According to PBEsol, copper cadmium germanium selenide [P1, no. 1] has a cell volume per atom of 22.7 A^3/atom.
At the PET-OMat-S (machine-learned potential) level, In2AlSe4 [I-4, no. 82] (+0.75% biaxial strain in the (001) plane) shows a total energy per atom referenced to zero strain of 0.320 meV atom⁻¹ and an average in-plane normal stress (+ tensile, − compressive) of 0.215 GPa.
According to r2SCAN, a sheet of VPtSe2Te2 has a net magnetization of 0.20 μB/atom.
According to r2SCAN, Cu2Cr3TaS8 [R-3m, no. 166] (spins parallel) has a density of electronic states g(E) within roughly 0.4 eV on either side of the Fermi level of 0.117 states/eV per atom, a near-E_F spin polarization of 17.29 % and a maximum atom-resolved spin moment of 2.748 Bohr magnetons.
According to r2SCAN, Ga5Sb2AsS3 [Pmm2] has a hole effective mass m_h* harmonically averaged over directions of 0.210 m₀.
According to rVV10, chromium(II) chloride [P2_1, no. 4] has a cell volume per atom of 22.7 A^3/atom. Measurements on CrCl2 (Pnnm) find a volume of 23.00 Å³/atom (diffraction).
According to HSE06, Ca3C [Cmme] has a calculated VBM–CBM gap of 0.00 eV.
At the rigid-ion Morse (force field) level, CaTi2O5 [P-1, no. 2] (remark: without LO-TO splitting) shows a highest-frequency Γ mode without LO–TO splitting of 863 cm-1.
According to HSE06+D3(BJ), Ca2Al2Te5 [P-3m1] has a calculated VBM–CBM gap of 1.09 eV.
According to r2SCAN+D3(BJ), ZrP2O6Cl2 [P-3m1] has a density ρ of 3.059 g/cc, an average nearest-neighbor distance of 1.651 Å, a lattice parameter a of 5.510 Å, a c-axis lattice parameter of 6.610 Å and a mean first-shell distance ⟨R⟩ for the Cl site of 1.991 Å.
At the PET-OMat-S+D3(BJ) (machine-learned potential) level, gallium trichloride [P2_1/c, no. 14] (at 8 GPa) shows a cell volume per atom of 19.6 A^3/atom. Measurements on GaCl3 (C2/m) at ambient pressure find a volume of 29.31 Å³/atom (diffraction).
At the r2SCAN level, Mg4MnSTe4 [I-4, no. 82] shows a cell volume per atom of 30.8 A^3/atom.
At the PET-OMat-S (machine-learned potential) level, Zr4V5 [I4/mmm, no. 139] (remark: without LO-TO splitting) shows a highest-frequency Γ mode without LO–TO splitting of 287 cm-1.
According to LDA, SrCaAu2Pb2 [P-3m1, no. 164] has a calculated VBM–CBM gap of 0.00 eV.
According to rVV10, CuOCl [Pna21] (remark: doubtful: the gap is so narrow that the bands may be crossed or inverted) has a calculated minimum direct energy gap of 0.168 eV.
According to SOGGA, Hf3Pd [Pm-3n, no. 223] has a heat of formation of -0.29 eV per atom.
According to HSE06, Hf2TaZrS8 [P3m1, no. 156] has a density of electronic states g(E) within roughly 0.4 eV on either side of the Fermi level of 0.193 states/eV per atom.
At the r2SCAN level, FeCSi [C2/m, no. 12] (spins ferromagnetic) shows a lattice parameter a of 7.241 Å, a b of 2.965 Å, a c-axis lattice parameter of 5.520 Å, a density ρ of 5.587 g/cc, an average nearest-neighbor distance of 1.881 Å and a β angle of the conventional unit cell of 105.7 degrees.
At the PET-OMAD-S (machine-learned potential) level, IrRh6In [P4/mmm, no. 123] shows a second-order elastic constant C44 of 138.6 GPa, a Poisson's ratio (Voigt–Reuss–Hill average) of 0.281, a polycrystalline longitudinal sound velocity of 5.641 km/s, a transverse elastic wave velocity in the polycrystal of 3.115 km/s and a Θ_D (elastic) of 426.8 K.
At the LAK level, Ag5F4Br [I4/m, no. 87] shows a calculated minimum direct energy gap of 0.952 eV.
According to B3LYP, MgLi2SiS4 [C2, no. 5] has a calculated VBM–CBM gap of 5.02 eV.
At the MACE-MPA-0 (machine-learned potential) level, zirconium dodecaboride [Fm-3m, no. 225] (+1% biaxial strain in the (001) plane) shows a cell volume per atom of 7.9 A^3/atom. In experiments on unstrained ZrB12 (Fm-3m), the volume is 7.82 Å³/atom (293 K, diffraction).
According to MACE-MPA-0 (machine-learned potential), Pt2Rh3Al5 [P4/mmm, no. 123] has an incompressibility of 189 GPa.
According to r2SCAN, CsGeBiI6 [P312, no. 149] has a heat of formation of -0.88 eV per atom.